Calculations on ZrRh6SiB3 [P-6m2] with r²SCAN yield a calculated E_gap of 0.00 eV.

With r²SCAN, we obtain for CrS [P4_2/mmc] a volumetric mass density of 3.46 g/cm3, a signed distance to the hull of all other phases (positive above) of 109 meV per atom and a crystal binding energy relative to isolated atoms of 4.01 eV/atom. Experiment gives CrS (phase not stated) a density of 4.09 g/cm³ and a cohesive energy of 824 kJ/mol, or 4.27 eV per atom (heats of formation).

With r²SCAN, we obtain for Ru2AlSi [Fm-3m] a phonon-limited resistivity at 300 K along the most conductive direction (r2SCAN) of 5.66 μΩ cm, a resistivity anisotropy ρ_max/ρ_min (r2SCAN) of 1, a ρph(77 K) from Ziman's formula with r2SCAN of 0.58 μΩ cm, a r2SCAN relative temperature coefficient of the electron-phonon resistivity, d(ln ρ)/dT, at 300 K of 0.39 % per K, a r2SCAN Drude scattering time τ at 300 K of 19.0 fs and a plasma energy ħω_p (r2SCAN) of 6.75 eV.

With r²SCAN, we obtain for ScOCl [R-3m] a maximum zone-center phonon frequency without the nonanalytic correction of 568 cm⁻¹, a Raman shift of the strongest line from 120 to 400 cm⁻¹ of 186 cm⁻¹, a Raman efficiency of the most intense line between 120 and 400 cm⁻¹ of 290.3 10⁻⁹ per cm and steradian, a total Raman scattering efficiency in the 120–400 cm⁻¹ range (excluding LO modes) of 479.9 10⁻⁹ per cm and steradian and a fraction of the full spectrum's integrated Raman intensity due to the strongest line from 120 to 400 cm⁻¹ of 44 %.

Calculations on ZrTiTc [I4mm] with r²SCAN (remark: the magnetic order is undecided) yield a magnetic moment per atom of 0.00 μ_B/atom.

With HSE06, we obtain for NaInTi2O6 [Pmc2_1] a calculated smallest direct gap of 4.48 eV, a volumetric mass density of 5.14 g/cm3 and a signed distance to the hull of all other phases (positive above) of 45 meV per atom.

With r2SCAN, with polar phonons by Feynman's polaron, we obtain for Zn2BrF3 [P21] an effective mass of the large electron polaron of 0.973 m₀.

With r²SCAN, we obtain for NaTlS2 [I41/amd] a formation energy from the elements of -0.68 eV/atom.

With r²SCAN, we obtain for ZrGa2 [Cmmm] a plasma energy ħω_p (r2SCAN) of 4.20 eV, a r2SCAN resistivity of a square wire of width 8 nm at 300 K of 30.0 μΩ cm, a ρph(77 K) from Ziman's formula with r2SCAN of 3.17 μΩ cm, a r2SCAN relative temperature coefficient of the electron-phonon resistivity, d(ln ρ)/dT, at 300 K of 0.36 % per K, a r2SCAN Drude scattering time τ at 300 K of 13.6 fs and a resistivity anisotropy ρ_max/ρ_min (r2SCAN) of 1.77.

With r2SCAN+rVV10, we obtain for As4O6 [I-43m] a cell volume per atom of 19.1 Å³ per atom. Experiment gives As4O6 (P21/c) a volume of 15.74 Å³/atom (diffraction).

With r2SCAN+D4, we obtain for BNH2 [Cmc2_1] a magnetic moment per atom of 0.00 μ_B/atom.

Calculations on SrCdSn2O6 [R3] with r²SCAN yield a CBM effective mass of 0.28 m₀.

Calculations on PaTe [Pm-3m] with r2SCAN+rVV10 yield a formation energy from the elements of -0.80 eV/atom.

With r2SCAN+D4, we obtain for SbSBr [P2_1/m] a magnetic moment per atom of 0.00 μ_B/atom.

With r²SCAN, we obtain for CaAu5 [P6/mmm] a maximum zone-center phonon frequency without the nonanalytic correction of 193 cm⁻¹, a frequency of the lowest-lying optical mode of 19 cm⁻¹ and a frequency of Ca vibrating in phase with its periodic images of 100 cm⁻¹.

Calculations on BaY2Si3O10 [P4/mmm] with r²SCAN yield a cell volume per atom of 10.8 Å³ per atom. In experiments on BaY2Si3O10 (P21/m), the volume is 13.51 Å³/atom (293 K, diffraction).

Calculations on NiAl2 [Fm-3m] with phonons alone in r2SCAN, at 300 K yield an electron MFP at 300 K from r²SCAN of 14.0 nm.

Calculations on KCu2S2 [P-3m1] with r2SCAN+rVV10 yield a lowest plasma energy ħω_p over all polarisations of 1.18 eV, a solar-weighted absorptance of a planar surface of 63 %, a plasmonic quality factor −ε1/ε2 at 1064 nm of 2.52, a 1064 nm reflectivity of 56 %, a visible light transmittance of a film 10 nm thick of 87 % and a difference in reflectivity between polarization directions at a wavelength of 1064 nm of 81 points.

Calculations on TiNbNi2P16 [P312] with r²SCAN yield a cell volume per atom of 15.3 Å³ per atom.

With r²SCAN, we obtain for Ca2CeSi5 [Amm2] a volumetric mass density of 3.39 g/cm3, a signed distance to the hull of all other phases (positive above) of 44 meV per atom, a crystal binding energy relative to isolated atoms of 4.46 eV/atom and a DOS at EF of 0.43 per eV per atom.

With r²SCAN, we obtain for Ba(BH4)Br [R3m] a calculated smallest direct gap of 5.72 eV.

With r2SCAN with spin-orbit coupling, we obtain for AuSnP [Cc] a r2SCAN spin splitting at the valence band maximum of 98 meV, a r2SCAN spin splitting at the conduction band minimum of 76 meV and a valley splitting Δv of the valence band edge at the r²SCAN level of 0.000 meV.

With phonons alone in r2SCAN, at 300 K, we obtain for pyrite-type CuSe2 an electron MFP at 300 K from r²SCAN of 3.3 nm.

With r²SCAN, we obtain for Mo2TcAl2Si4 [C222] a cell volume per atom of 13.6 Å³ per atom.